Calculated properties

Sn2SSe3 in P2/m, sheet, 1 layer by vdW-DF-C09 (remark: doubtful: it includes the strain energy of another functional's geometry) → formation energy from the elements -0.34 eV/atom
scheelite-type VLuO4, Ti_Lu center, substituted fraction x = 1/4 by PBEsol → cell spin magnetic moment 0.990 μ_B, maximum site-projected spin moment 0.253 μ_B
La2NiPtO6 in C2/m, neutral Pt-on-La antisite, 30-atom cell by r2SCAN+rVV10 (remark: not the ground state) → maximum site-projected spin moment 1.634 μ_B
ZnBeSe2 in Pmn2_1, No. 31, (110)-oriented surface, slab thickness = 10.2 Å by PBEsol → CBM depth below vacuum 3.76 eV
HfCu3Cs2F12 in R-3m, No. 166 by PBEsol+U (remark: not the ground state) → maximum site-projected spin moment 0.781 μ_B
NbTi5C6 in C2/m, (010) surface, 9.2 Å film by HSE06 (remark: doubtful: it includes the strain energy of another functional's geometry) → γ_surf 3.94 J/m2
rutile VO2 in P42/mnm, (110) surface, 12.8 Å film by HSE06 → maximum site-projected spin moment 1.178 μ_B
AlZr4 in I4/m, No. 87, (110)-oriented surface, slab thickness = 5.0 Å by r2SCAN → WF 3.28 eV
KNOF2 in Pnma by HSE06 → calculated smallest valence-to-conduction band gap at the same k-point 5.096 eV
B8 BaO, Br_O center, 6.25% Br-doped by PBEsol → calculated largest gap near EF 2.404 eV, calculated HOMO-LUMO gap 0.000 eV; vs experiment: undoped BaO (Fm-3m): band gap 4.2 eV (single crystal)
Zn4Cd2Be6Te11Br in P3m1, No. 156, dopants on mutually distant sites by r2SCAN (remark: doubtful) → calculated largest gap near EF 1.027 eV
SrCu3O4 in Cmmm by r2SCAN → unit-cell parameter a 5.468 Å, unit cell dimension b 10.92 Å, c-axis length 3.558 Å, calculated density 5.351 g cm⁻³, mean distance to the closest neighbouring atom 2.013 Å, mean bond length at the Sr site for 8-fold coordination 2.639 Å
Cd7HgS7Se in R3m, neutral Cd vacancy (site 7 of 7), 48-atom cell by LDA → calculated HOMO-LUMO gap 0.000 eV
D022 Al3V, Au_V center, 20% Au-doped by HSE12s+SOC → electronic density of states near the Fermi level (within about 0.4 eV) 0.265 states/eV per atom
Zr2NbMo3N6 in P312, Hf substituting for Zr (site 1 of 2), 1 in 6 by PBEsol (remark: doubtful: two programs disagree under PBEsol) → substitution energy -0.13 eV
Co3Ag2Cu2 in R3m, (11-20) surface, 3.9 Å film by PBEsol+DMFT → largest long-lived d-shell local moment in the paramagnetic state 1.623 μ_B, maximum instantaneous local moment of a d shell 1.839 μ_B, quasiparticle mass enhancement 1/Z 4.537
CaC6 in R-3m, (10-10) surface, 5.0 Å film by HSEsol → WF 3.53 eV
Nb2Sn in I4/mmm, (001) surface, 13.6 Å film by HSE06 (remark: doubtful: it includes the strain energy of another functional's geometry) → γ_surf 3.43 J/m2
GaIn3Mg4Ba2 in P-4m2, No. 115, B_i× center, calculated in a cell of 30 atoms by r2SCAN → electronic density of states near the Fermi level (within about 0.4 eV) 0.524 states/eV per atom
paramelaconite (Cu4O3) by HSE06 → maximum site-projected spin moment 0.725 μ_B; vs experiment: ordered moment 0.46 μB (for Cu, on Cu²⁺, the only magnetic site, by neutron diffraction, on a natural single crystal)
ZrMnO3 in R3c, No. 161 by PBEsol → maximum site-projected spin moment 4.281 μ_B
O3-NaTiS2 in R-3m, (11-20) surface, 10.4 Å film by r2SCAN → electronic density of states near the Fermi level (within about 0.2 eV) 0.474 states/eV per atom
Bi2Ag2O2SSe in P4mm, No. 99 by LDA → calculated largest gap near EF 0.297 eV, calculated HOMO-LUMO gap 0.297 eV
SnMg2Cs4Si in Amm2, No. 38 by PBEsol+D3 → energy of mixing ΔE_mix (reference states: Cs2MgSi and Cs2MgSn, both in space group Cmcm) 0.511 meV/atom
LiSb3O8 in P21/c, Zn substituting for Li, 1 in 4 by r2SCAN+D3(BJ)-ATM → calculated largest gap near EF 1.707 eV, calculated HOMO-LUMO gap 0.000 eV
NiFr2Cl6 in Fm-3m, No. 225, V_Cl× center, 36-atom cell, μi = μi(pure element) by PBEsol → defect formation energy 0.52 eV
In3Ga3As2Sb4 in P3m1, Pb substituting for In (site 1 of 3), 1 in 9 by LDA (remark: doubtful: it includes the strain energy of another functional's geometry) → substitution energy 0.91 eV
Ca4GeTeSe4 in I4/m, No. 87 by r2SCAN → conduction-band effective mass 0.13 m₀
Cd4HgZnS6 in P3m1, neutral Cd interstitial, 36-atom cell by HSE06 → calculated largest gap near EF 1.330 eV, calculated HOMO-LUMO gap 1.330 eV
ZnPb3SSe3 in Amm2, No. 38 by HSE06 → directionally averaged hole effective mass (harmonic mean) 0.371 m₀
Pt4Mo in C2/m, No. 12, Zn_Pt center, substituted fraction x = 1/24 by PBEsol → electronic density of states near the Fermi level (within about 0.4 eV) 0.779 states/eV per atom
L12 Rh3Ta in Pm-3m, No. 221, Na_Ta center, substituted fraction x = 1/8 by PBEsol → substitution energy 3.95 eV